Q: What does r²SCAN give for V2PdCu (P4/mmm) (+3% shear strain between [001] and [110])?
A: The computed E_gap is 0.00 eV.

Task: estimate the r2SCAN0 result for wurtzite-stannite MgCu2SiS4 (+1% biaxial strain parallel to (001)).
Answer: computed E_gap 4.02 eV
In the lab, unstrained MgCu2SiS4 (Pmn21) shows a band gap of 3.2 eV (powder, UV/Vis/NIR diffuse reflectance).

Q: What does HSE06 give for tetragonal NbRu5CoAl5 intermetallic (I-4m2) (pressure: 3 GPa)?
A: The computed E_gap is 0.00 eV.

Q: What does LDA give for Ta5Os (P4/mmm)?
A: The computed E_gap is 0.00 eV.